Simulation summary

According to r2SCAN+rVV10, KTaN₂ (Pna2₁) has a shear modulus of 31 GPa and a Young's modulus of 79 GPa.

According to r2SCAN+U, Mn₃V₂SbO₁₂ (Cc) has a density of 5.11 g/cm³ and an energy above competing phases of 34 meV/atom.

According to DFT (PBE), Mn₂CrSbO₆ (R3) has a density of 5.47 g/cm³, an energy above competing phases of 120 meV/atom and a cohesive energy of 4.85 eV/atom.

At the DFT (r2SCAN) level, La₂Pt₂InH₅ (P4/mbm) shows a volume of 14.4 Å³ per atom.

According to DFT (r2SCAN), CaRh (Pm3̄m) has a density of 6.09 g/cm³, a cohesive energy of 4.03 eV/atom and a states at Fermi level of 0.534 per eV per atom.

At the DFT (r2SCAN) level, YNiPt₂ (R3̄m) shows a density of 13.14 g/cm³, an energy above competing phases of 42 meV/atom, a cohesive energy of 5.90 eV/atom and a states at Fermi level of 0.65 per eV per atom.

At the DFT (r2SCAN) level, LuCuGe (P6₃mc) shows a formation energy of -0.71 eV per atom.

According to r2SCAN+rVV10, ScRuAs (P6̄2m) has a formation energy of -1.08 eV per atom.

When MnO2 (pyrolusite, P42/mnm) is measured, the formation enthalpy is -124.2 kcal/mol, or -1.795 eV/atom (298 K). According to r2SCAN+U, MnO₂ (C2/m) has a formation energy of -1.80 eV per atom.

Measurements on LiF (Fm-3m) find a density of 2.64 g/cm³ (cubic, 298 K) and a cohesive energy of 4.45 eV per atom (from formation heats). According to DFT (r2SCAN), rock-salt LiF has a density of 2.71 g/cm³, an energy above competing phases of -764 meV/atom and a cohesive energy of 4.40 eV/atom.

According to DFT (PBE), LiAgAl2S4 (Pc) has a volume of 21.0 Å³ per atom.

According to DFT (PBE), KNa₅O₃ (C2/m) has a formation energy of -1.14 eV per atom.

At the PBEsol+U level, Li₂FeO₃ (Cc) (remark: without LO-TO splitting) shows a highest zone-center phonon of 622 cm⁻¹.

At the DFT (PBE) level, CaNb₂B₆ (P6/mmm) shows a density of 5.33 g/cm³, an energy above competing phases of -20 meV/atom, a cohesive energy of 6.55 eV/atom and a states at Fermi level of 0.31 per eV per atom.

When CuCl (F-43m) is measured, the volume is 19.90 Å³/atom (diffraction). According to r2SCAN+U, nantokite (CuCl) has a volume of 19.2 Å³ per atom.

At the r2SCAN+U level, MnGaF₅ (C2/c) shows a largest atomic moment of 4.20 μB, a magnetisation of 0.00 T and a lead of parallel spins over the best other order of -3 meV per magnetic atom.

At the r2SCAN+U level, BiNiO₃ (R3c) shows a density of 9.04 g/cm³, an energy above competing phases of 74 meV/atom and a states at Fermi level of 0.21 per eV per atom.

At the hybrid DFT (HSE06) level, LiInSi₂Se₆ (Cc) shows a calculated least direct gap of 3.00 eV.

According to r2SCAN+U, MnOF₂ (I4/mcm) has a volume of 12.9 Å³ per atom.

According to DFT (r2SCAN), Ca4Y3Ir3 (Im-3m) has a volume of 26.1 Å³ per atom.

At the r2SCAN+D4 level, Si₃(NH₃)H₃NBr₆ (P1) shows a magnetic moment of 0.00 μB per atom.

At the DFT (r2SCAN) level, NaFeS2 (Cmce) shows a density of 2.62 g/cm³, an energy above competing phases of 21 meV/atom and a cohesive energy of 3.80 eV/atom.

According to hybrid DFT (HSE06), Cs₂HgGeTe₄ (I4̄2m) has a calculated band gap of 1.19 eV.

At the optB86b-vdW level, Pt₄SbTe₇ (P3m1) shows a density of 9.97 g/cm³, an energy above competing phases of 5 meV/atom and a states at Fermi level of 0.27 per eV per atom.

According to RPBE against the same structure, RbBiO₃ (P3) (compare: structure) has an energy in RPBE above the lower structure in its try's report of 25 meV per atom.

According to r2SCAN+U, Ba2CoPtO6 (P-3m1) has a calculated band gap of 1.21 eV.

At the DFT (r2SCAN) level, KNb₃O₆ (P6̄2m) shows a volume of 15.5 Å³ per atom.

At the r2SCAN disordered spins, mean field level, Fe₄(OH)₃Cl₅ (P1) (transition: Néel) shows a mean-field Néel temperature from disordered spins of 54 K.

At the DFT (r2SCAN) level, Rb₃Sc₂CrO₆ (R3̄m) shows a volume of 14.1 Å³ per atom.

According to r2SCAN+rVV10, Y₂ScH₃Te₃ (P6̄m2) has a shear modulus of 56 GPa and a Young's modulus of 135 GPa.

At the DFT (r2SCAN) level, K4As2O7Br2 (C2) shows a volume of 21.4 Å³ per atom.

According to DFT (r2SCAN), KNaTi₂O₄ (R3̄m) has a formation energy of -2.64 eV per atom.